Calculated properties

[DFT-HSE06] B5BaKO9 (P21/c): cell volume per atom = 12.7 A^3/atom [measured: volume = 12.29 Å³/atom (296 K, diffraction)]
[r²SCAN-L] Heusler GaNi2Ti: cell volume per atom = 12.6 A^3/atom [measured: volume = 12.71 Å³/atom (diffraction)]
[DFT-PBE] AsCV2 MAX phase: cell volume per atom = 11.9 A^3/atom
[DFT-PBE] cubic F2Hg: cell volume per atom = 15.0 A^3/atom [measured: volume = 14.17 Å³/atom (diffraction)]
[DFT-PBEsol] antifluorite Na2Se: cell volume per atom = 26.0 A^3/atom [measured: volume = 26.31 Å³/atom (diffraction)]
[AM05] alpha-CNb2 (Pnma): cell volume per atom = 13.7 A^3/atom
[r²SCAN+rVV10] orthorhombic SbZn (Pbca): cell volume per atom = 24.1 A^3/atom [measured: volume = 24.41 Å³/atom (diffraction)]
[DFT-PBE] B1 BrNa: cell volume per atom = 27.5 A^3/atom [measured: volume = 26.64 Å³/atom (diffraction)]
[B3LYP] 2-MnP4 (P-1): cell volume per atom = 15.1 A^3/atom [measured: volume = 14.61 Å³/atom (diffraction)]
[DFT (LDA)] B3Ba5FO9 (Pnma): cell volume per atom = 15.2 A^3/atom [measured: volume = 16.12 Å³/atom (293 K, diffraction)]
[DFT-HSE06] tetragonal CsO2: cell volume per atom = 25.0 A^3/atom [measured: volume = 24.55 Å³/atom (diffraction)]
[r²SCAN+rVV10] Ge3La5 (P63/mcm): cell volume per atom = 30.2 A^3/atom
[PBE0] vacancy-ordered double perovskite Rb2TeBr6 (Fm-3m): cell volume per atom = 36.9 A^3/atom
[r²SCAN+rVV10] Fe2GaMn (Fm-3m): cell volume per atom = 12.6 A^3/atom
[revPBE] rhombohedral I3Sb (remark: it relaxed far from the starting structure): cell volume per atom = 65.7 A^3/atom [measured: volume = 42.20 Å³/atom (diffraction)]
[DFT-r2SCAN] GdIn3 (Pm-3m): cell volume per atom = 25.0 A^3/atom
[rev-vdW-DF2] HfAu (P4/nmm): cell volume per atom = 19.2 A^3/atom
[vdW-DF2] Ti3AlC2 (P63/mmc): cell volume per atom = 13.3 A^3/atom
[PBE+D3] body-centered tetragonal In: cell volume per atom = 26.0 A^3/atom [measured: volume = 26.14 Å³/atom (diffraction)]
[AM05] Ga2GeNa2S6 (Fdd2): cell volume per atom = 24.1 A^3/atom [measured: volume = 23.31 Å³/atom (293 K, diffraction)]
[AM05] antifluorite Na2O: cell volume per atom = 14.3 A^3/atom [measured: volume = 14.25 Å³/atom (diffraction)]
[optB88-vdW] galena (PbS) (Fm-3m): cell volume per atom = 26.9 A^3/atom [measured: volume = 25.98 Å³/atom (200 K, diffraction)]
[r²SCAN+D4] La4InSbS9 (P41212): cell volume per atom = 25.1 A^3/atom [measured: volume = 24.90 Å³/atom (293 K, diffraction)]
[PBE+U] MnPS3 (C2/m): cell volume per atom = 24.6 A^3/atom
[DFT-PBEsol] B2 ZrRu (Pm-3m): cell volume per atom = 16.9 A^3/atom [measured: volume = 17.21 Å³/atom (diffraction)]
[revPBE] EuMg2Sb2 (P-3m1): cell volume per atom = 30.6 A^3/atom [measured: volume = 29.49 Å³/atom (diffraction)]
[r²SCAN+U] Co2O4Zn (Fd-3m): cell volume per atom = 9.4 A^3/atom
[RPBE] α-IO7Sb5 (remark: it relaxed far from the starting structure): cell volume per atom = 26.2 A^3/atom [measured: volume = 19.20 Å³/atom (diffraction)]
[r²SCAN0] Sr2SnSe5 (P21212): cell volume per atom = 27.5 A^3/atom [measured: volume = 26.99 Å³/atom (293 K, diffraction)]
[rev-vdW-DF2] monoclinic NaSbS2 (C2/c): cell volume per atom = 23.8 A^3/atom [measured: NaSbS2 (P-1): volume = 23.95 Å³/atom (diffraction)]
[revPBE+D3] CeWO4Cl (Pc) (remark: D3 may have made this false): cell volume per atom = 15.8 A^3/atom [measured: volume = 15.78 Å³/atom (298 K, diffraction)]
[PBE+D3] GeMnP2 chalcopyrite (remark: D3 may have made this false): cell volume per atom = 19.4 A^3/atom